Computed values

Sb2NbVO10 [No. 6] by PBEsol -> cell volume per atom 14.7 Å^3/atom
rock-salt LiCl [Fm-3m] by r2SCAN+D3(BJ)-ATM -> cell volume per atom 16.3 Å^3/atom [experiment: volume 17.00 Å³/atom (diffraction)]
Cd2SSe [No. 123] by SevenNet-l3i5 (machine-learned potential) -> cell volume per atom 22.4 Å^3/atom
KO4Br [I41/a] by SevenNet-l3i5 (machine-learned potential) -> cell volume per atom 17.6 Å^3/atom [experiment: KO4Br (Pnma): volume 16.50 Å³/atom (diffraction)]
Pt by PBE -> cell volume per atom 15.6 Å^3/atom [experiment: volume 15.09 Å³/atom (diffraction)]
Sn2Mo2S5Se3 [No. 8] by rev-vdW-DF2 -> cell volume per atom 22.6 Å^3/atom
BaSrTiSnO6 [Pmmm] by SevenNet-0+D3(BJ) (machine-learned potential) -> cell volume per atom 13.2 Å^3/atom
AuCa3 [No. 62] by SevenNet-l3i5 (machine-learned potential) -> cell volume per atom 32.9 Å^3/atom [experiment: volume 33.03 Å³/atom (diffraction)]